Formula & Space group & System & Functional & Remark & Result & experiment \\
\hline
Ni$_4$Al$_3$In & Im-3m & - & LAK & - & mean density of states in a window of roughly ±0.4 eV centred on E$_F$ 0.471 states/eV per atom & - \\
BeZn$_2$S$_3$ & P3m1 & neutral Be self-interstitial, 24-atom supercell & r2SCAN & - & greatest distance moved by any host atom 1.083 Å & - \\
cassiterite (stannic oxide) & - & (0 0 1) face, film thickness 6.5 Å & PBE & - & theoretical minimum vertical band gap 0.736 eV & SnO2 (P42/mnm): band gap = 3.5 eV (n-type electrode) \\
LaZn$_3$PbSi & P6$_3$/mmc & - & revTPSS & doubtful & mean density of states in a window of roughly ±0.4 eV centred on E$_F$ 0.452 states/eV per atom & - \\
MgCdGe$_2$P$_4$ & I-4 & - & HSE06@PBE & - & theoretical energy gap 2.13 eV & - \\
silver tetrathiophosphate & Pmn2$_1$ & - & r2SCAN & - & atomic volume 21.3 Å³/atom & volume = 21.32 Å³/atom (diffraction) \\
TiFeI$_6$ & R3 & - & r2SCAN+rVV10 & doubtful & magnetic moment 0.50 μB/atom & - \\
Mg$_4$GeSnO$_8$ & P3m1 & Ag incorporated on the Mg sublattice (site 2 of 2), 1/8 substitution & MACE-MPA-0+D3(BJ) (machine-learned potential) & - & substitutional energy 5.99 eV & - \\
Ti$_2$Si$_3$C$_5$ & Cm & N incorporated on the C sublattice (site 1 of 5), 1/15 substitution & PBE & doubtful: it includes the strain energy of another functional's geometry & substitutional energy -1.91 eV & - \\
cubic gallium(III) phosphide (1 1 0) surface & - & film thickness 9.7 Å & HSE06@PBE & - & ionization potential (IP) 5.77 eV & ionisation energy = 6.01 eV ((110) face) \\
rock-salt ZrC & Fm-3m & - & PBE & - & bulk modulus 223 GPa & bulk modulus = 220 GPa (single crystal, 298 K) \\
Sn$_3$Ge$_6$Si & Cm & neutral interstitial Li atom, 30-site supercell, all Δμ = 0 relative to the elemental phases & PET-MAD-S 1.6 (machine-learned potential) & - & energy of formation -0.33 eV & - \\
Ga$_5$As$_4$Sb (11-20) surface & R3m & film thickness 4.1 Å & PBE & - & theoretical energy gap 1.35 eV & - \\
Ti$_2$InC & P6$_3$/mmc & neutral Ti vacancy, 32-site supercell, all Δμ = 0 relative to the elemental phases & PBE & doubtful: it includes the strain energy of another functional's geometry & energy of formation 4.98 eV & - \\
Ca4InBi & P4mm & - & r2SCAN & - & unit cell dimension a 4.892 Å; unit-cell edge length c 8.516 Å; crystallographic density D$_x$ 3.945 g/cc; average distance from each atom to its closest neighbor 3.244 Å; avg. distance from Ca to its 12 NNs 3.689 Å & - \\
Hf2TiC3 & Immm & (001) surface, 9.6 Å film & PBEsol & - & surface energy σ 3.81 J/m2 & - \\
ScMg$_2$ & I4$_1$/amd & - & LDA & - & mean density of states in a window of roughly ±0.4 eV centred on E$_F$ 0.814 states/eV per atom & - \\
half-Heusler ZrCoSb & - & - & r2SCAN & - & unit cell dimension a 6.065 Å; crystallographic density D$_x$ 8.094 g/cc; average distance from each atom to its closest neighbor 2.626 Å; minimum nearest-neighbour distance 2.626 Å & a = 6.068 Å (half-Heusler) \\
sodium iron arsenide & P4/nmm & neutral interstitial H atom, 24-site supercell, all Δμ = 0 relative to the elemental phases & PBEsol & - & energy of formation 0.28 eV & - \\
PbSnSe2Te & R3m & sheet, 3 layers & LDA & - & mean density of states in a window of roughly ±0.2 eV centred on E$_F$ 0.432 states/eV per atom & - \\
InGa$_2$Al$_3$P$_5$N & Cm & - & PET-MAD-S 1.6 (machine-learned potential) & - & polycrystalline longitudinal sound velocity 6.453 km s⁻¹; v$_t$ (polycrystal) 3.660 km s⁻¹; θ$_D$ from elastic constants 451.5 K & - \\
Ge$_3$Si$_6$C & Cm & - & PBEsol & - & unit cell dimension a 12.47 Å; lattice parameter b 3.752 Å; unit-cell edge length c 9.226 Å; crystallographic density D$_x$ 3.521 g/cc; average distance from each atom to its closest neighbor 2.218 Å; lattice parameter β (conventional cell) 119.5 ° & - \\
WMo$_2$S$_6$ & Cm & 2D sheet, 2-layer & PBE+D3(BJ) & doubtful & conduction band minimum below the vacuum level 4.03 eV & - \\
Ru$_2$GeSi & P2$_1$ & - & PBE & - & VRH shear modulus G 89.57 GPa; Hill-averaged Young's modulus 231.9 GPa; VRH Poisson's ratio 0.295; polycrystalline longitudinal sound velocity 5.843 km s⁻¹; v$_t$ (polycrystal) 3.154 km s⁻¹; θ$_D$ from elastic constants 435.2 K & - \\
Ni$_2$Ga$_3$ (0001) surface & P-3m1 & film thickness 14.8 Å & PBEsol & doubtful: it includes the strain energy of another functional's geometry & surface energy σ 1.63 J/m2 & - \\
Ni$_3$Pd (1 0 0) surface & Pmmn & film thickness 6.3 Å & SevenNet-l3i5 (machine-learned potential) & - & surface energy σ 1.60 J/m2 & - \\
diyttrium carbide electride (11-20) surface & R-3m & film thickness 9.0 Å & PBE & - & workfunction 2.75 eV & Y2C (R-3m): work function = 2.9 eV (polycrystal, photoelectron spectroscopy) \\
Hf2Sn2S3Se5 & Pm & neutral Se vacancy (site 4 of 5), 24-atom cell, from the pure elements & r2SCAN+D3(BJ) & - & energy of formation 2.12 eV & - \\
In$_6$Ga$_2$PAs$_7$ & Pm & neutral As-on-In antisite defect (site 4 of 6), 32-site supercell, all Δμ = 0 relative to the elemental phases & r2SCAN & - & energy of formation 2.15 eV & - \\
diamond-cubic germanium (0 0 1) surface & - & 10.1 Å thick hydrogen-passivated film & PBE & - & conduction band minimum below the vacuum level 3.86 eV & - \\
ScIn2Al2GaN6 & Cm & - & PBE & - & atomic volume 13.2 Å³/atom & - \\
yttrium orthoaluminate & R-3c & - & PET-OMAD-S (machine-learned potential) & - & atomic volume 10.1 Å³/atom & YAlO3 (P63/mmc): volume = 12.34 Å³/atom (diffraction) \\